DFT results

## tetragonal CaHI in P4/nmm, nanosheet, 3 layers
HSE06+D3 results
remark: doubtful: the cell may not be fully relaxed
distance between the outermost atomic planes: 23.35 angstrom
average layer-to-layer distance: 8.872 angstrom

## (311) L12 TiPt<sub>3</sub> surface, 3.5 Å film
r2SCAN meta-GGA results
mean nearest-neighbour distance: 2.552 angstrom
slab thickness between the outermost nuclei: 2.334 angstrom
shortest interatomic distance: 2.470 angstrom

## zircon-type LuVO<sub>4</sub> in I4<sub>1</sub>/amd, substitutional Gd on the vanadium site, 1 in 6
GGA-PBEsol results
a: 7.010 angstrom
lattice parameter c: 6.287 angstrom
average distance from the dopant site to its 4 nearest neighbors: 2.091 angstrom
relative change in volume per atom: 1.835 %

## Y6RhIn2 in P-62m, neutral Xe interstitial, 27-atom cell, from the pure elements
HSE06 hybrid DFT results
remark: doubtful: it includes the strain energy of another functional's geometry
E<sub>form</sub>: 4.3 eV

## orthorhombic V<sub>2</sub>O<sub>5</sub> in Pmmn, substitutional As on the O site (1-fold site), 1 in 20
GGA-PBEsol results
net μ<sub>spin</sub> per cell: 5 μB
largest single-site spin moment (m<sub>max</sub>): 0.890 μB

## tetragonal ordered Cs<sub>0.8</sub>K<sub>0.2</sub>Au in P4/mmm
GGA-PBEsol results
formation energy: -0.2 eV per atom

## monoclinic Hf<sub>3</sub>Zr<sub>3</sub>CN<sub>3</sub> in Cm
MS1 results
electronic density of states near the Fermi level (within about 0.4 eV): 0.489 states/eV per atom

## FeP<sub>4</sub>, (110)-oriented slab, about 9 Å thick
HSE12 results
computed VBM–CBM gap: 1.9 eV

## MgY2Au, (110) film, about 8 Å thick
r2SCAN meta-GGA results
E<sub>vac</sub> − E<sub>F</sub>: 3.7 eV

## tetragonal Y<sub>4</sub>Au<sub>3</sub>Zn in P4/mmm, substitutional Sn on the Zn site, 1 in 4
OFR2 results
electronic density of states near the Fermi level (within about 0.4 eV): 0.666 states/eV per atom

## CaIn2SnBi2 in Pmc21, (110) surface, 12.7 Å film
HSE06 hybrid DFT results
remark: doubtful: it includes the strain energy of another functional's geometry
surface formation energy: 0.4 J/m²

## (110) orthorhombic MoNiP surface in Pnma, 9.2 Å film
HSEsol results
E<sub>vac</sub> − E<sub>F</sub>: 4.6 eV

## hexagonal Mo<sub>3</sub>C<sub>2</sub>Si in P6<sub>3</sub>/mmc, substitutional W on the Mo site (6-fold site), 1 in 24
r2SCAN meta-GGA results
remark: doubtful: the cells may differ in a second way, such as a distortion that only some of them made, so their differences needn't come from the stated change
a: 3.096 angstrom
lattice parameter c: 17.26 angstrom
average distance from the dopant site to its 6 nearest neighbors: 2.163 angstrom
relative change in volume per atom: -0.156 %

## monoclinic ZnMoO<sub>4</sub> in C2/c, nanosheet, 2 layers
r2SCAN meta-GGA results
computed direct gap E<sub>g</sub>,dir: 3.284 eV
observed: bulk ZnMoO4 (P2/c): band gap = 3.17 eV (powder, diffuse reflectance)

## (100) tetragonal PuOCl surface in P4/nmm, 3.9 Å film
HSE06 hybrid DFT results
largest single-site spin moment (m<sub>max</sub>): 4.209 μB

## Y5Si3 in P63/mcm, Cd substituting for Si, 1 in 18
r2SCAN meta-GGA results
electronic density of states near the Fermi level (within about 0.4 eV): 0.612 states/eV per atom